Calculated properties

At the PBE+D4 level, ordered KCd0.5Zn0.5Bi (P-6m2) (remark: doubtful: it includes the strain energy of another functional's geometry) shows an energy of formation of -0.2 eV per atom. At the LDA level, a CoTa2(101) slab (I4/mcm) (9.7 Å thick layer) shows a work function of 4.5 eV. At the PBE level, a B2MnNb(010) slab (Amm2) (9.6 Å thick layer) shows a surface energy of 3.3 J/m². According to PBE+D3(BJ), BiInSe2Te (R3m) has a lattice constant a of 4.155 Å, a lattice constant c of 28.44 Å, a density of 7.139 g/cm³, a mean distance to the nearest neighbour of 2.851 Å and a mean spacing of the layers of 9.481 Å. According to PBEsol, ordered Ga1.5Al0.5O3 (Cm) has a lattice constant a of 12.15 Å, a lattice constant b of 3.005 Å, a lattice constant c of 5.773 Å and a β of the conventional cell of 104.0 °. At the PBE level, a Mg atom occupying a Hg lattice site in Hg4Pt (Im-3m) (Mg doping level: 12.5%) shows a density of states within about 0.4 eV of the Fermi level of 0.213 states/eV per atom. According to SevenNet-l3i5+D3(BJ) (machine-learned potential), ordered W0.25Mo0.75S2 (Pm) (remark: without LO-TO splitting) has a top optical phonon of 458 cm⁻¹. According to MACE-MPA-0 (machine-learned potential), GaVC2 (R3m) has a lowest optical phonon at the zone centre (negative if imaginary) of 127.6 cm⁻¹. Experimentally, undoped SrSb2O6 (P-31m) has a band gap of 5.0 eV (powder, optical). According to HSE06, a neutral Sb interstitial in PbSb2O6-type SrSb2O6 (P-31m) (27-atom cell) has a theoretical widest gap near the Fermi level of 2.143 eV, a theoretical gap between filled and empty levels of 0.028 eV, a net spin moment of the cell of 0.986 μB and a largest spin moment on one atom of 0.078 μB. According to PBEsol, ordered MgSiAs1.5P0.5 (C2) has a mean distance from P to its 2 nearest neighbours of 2.257 Å and a mean distance from As to its 2 nearest neighbours of 2.353 Å. At the GW (G0W0 from PBEsol) level, Tl2AlInSe4 (I-42m) shows a theoretical band gap of 1.1 eV. At the r²SCAN level, BaSi6N8O (Cm) shows a lattice constant a of 10.86 Å, a lattice constant b of 8.118 Å and a lattice constant c of 4.839 Å. According to PBE, a neutral Nb monovacancy in Li2NbO6Sb (R3) (40-atom supercell) has a mean outward shift of the defect site's first shell of neighbours of 0.157 Å and a largest shift of a host atom of 0.428 Å. At the PBEsol level, a W atom occupying a Ta lattice site in C2TaTi (R-3m) (1 out of 8) shows a substitution energy of 1.5 eV. At the PBEsol level, neutral C on the N site (site 2 of 2) in CN3Ti4 (R-3m) (32-atom supercell) shows a mean outward shift of the defect site's first shell of neighbours of -0.006 Å and a largest shift of a host atom of 0.015 Å. At the r²SCAN+D3(BJ) level, ordered In0.25Ga0.75Te0.5Se0.5 (P3m1) shows a lattice constant a of 3.985 Å and a lattice constant c of 16.67 Å. According to r²SCAN, a T2-Al2C2Mg(10-11) slab (P-3m1) (10.5 Å thick layer) has an ionization potential of 3.7 eV. According to PBEsol, an ordered Ga0.5Al0.5Sb(100) slab (P-4m2) (15.2 Å thick layer) has a mean distance to the nearest neighbour of 2.648 Å, a distance between the film's outermost nuclei of 13.59 Å and a shortest distance between two atoms of 2.619 Å. At the LDA level, a sheet of HfSSe (P3m1) (4 layers) (remark: doubtful) shows an ionization potential of 5.8 eV. At the MACE-MPA-0 (machine-learned potential) level, an In atom occupying a Mg lattice site in Mg2O8Pt3 (R-3m) (1 out of 4) shows a substitution energy of 2.3 eV. According to LDA, AuGaLi2 (F-43m) (remark: doubtful: it includes the strain energy of another functional's geometry) has an energy of formation of -0.6 eV per atom. At the PBEsol level, a neutral Nb-on-Ti antisite (site 2 of 3) in Ti3NbB4 (Pm) (under -2.4% of biaxial strain in the (010) plane (on the ordered crystal's own axes), 32-atom cell, from the pure elements) (remark: doubtful: it includes the strain energy of another functional's geometry) shows a defect formation energy of 0.0 eV. At the PBE+D3(BJ) level, a Mg atom occupying a Sb lattice site in trigonal Br9Cs3Sb2 (P-3m1) (Mg doping level: 25%) (remark: doubtful) shows a net spin moment of the cell of 0.264 μB and a largest spin moment on one atom of 0.023 μB. At the PBEsol level, As2GaIn2N (Imm2) shows an energy of formation of 0.0 eV per atom. At the PBE level, La2S3Y (Immm) shows a volume of 24 Å³ per atom. Measurements on GaP (F-43m) find an electron mass of 0.25 m_e (n-type, cyclotron mass, B along [100], pulsed-field cyclotron resonance). According to PBEsol, zinc-blende GaP (F-43m) has a mean electron mass of 0.31 electron masses. In the lab, PbS0.5Se0.5 (alloy, Fm-3m) shows a band gap of 0.33 eV (300 K). According to HSE06, ordered PbS0.5Se0.5 (R-3m) has a theoretical smallest direct gap of 0.729 eV. At the LDA level, rock-salt CZr shows a density of states within about 0.4 eV of the Fermi level of 0.160 states/eV per atom. According to r²SCAN, a MgSe3Zn2(010) slab (Imm2) (12.2 Å thick layer) has an electron affinity of 3.8 eV. At the revTPSS level, Sb substituting for As (9-fold site) in Cu2MnNiAs2 (P21/m) (25% Sb) shows a density of states within about 0.4 eV of the Fermi level of 0.493 states/eV per atom, a spin polarisation near the Fermi level of -4.18 %, a net spin moment of the cell of 7.069 μB and a largest spin moment on one atom of 3.615 μB. At the PBE level, the (11-20) surface of anti-CdI2-type Ti2O (P-3m1) (8.9 Å film) shows a work function of 3.2 eV. According to r²SCAN, AlBGa2P4 (Pm) has a volume of 18 Å³ per atom.